DFT results

| crystal | space group | case | theory | volume [Å³ per atom] | lab value |
|---|---|---|---|---|---|
| wurtzite aluminum arsenide | - | biaxially strained by +1% in the (0001) plane | PBE | 23.9 | unstrained AlAs (F-43m): volume = 22.67 Å³/atom (diffraction) |
| AlBi2O6Ti | P4/mmm, no. 123 | - | MACE-MPA-0 (machine-learned potential) | 11.8 | - |